Computed values

1. Al2Ni in P-3m1: DFT-LDA average volume per atom 13.2 Å^3/atom
2. Al2AsPO8 in P222: PBE+D3(BJ) average volume per atom 14.6 Å^3/atom
3. delta-molybdenum mononitride in No. 186: DFT (PBEsol) average volume per atom 9.8 Å^3/atom [experimental value: volume 10.01 Å³/atom (diffraction)]
4. LaLuMgO4 in No. 107, at 6 GPa: DFT (PBEsol) average volume per atom 12.0 Å^3/atom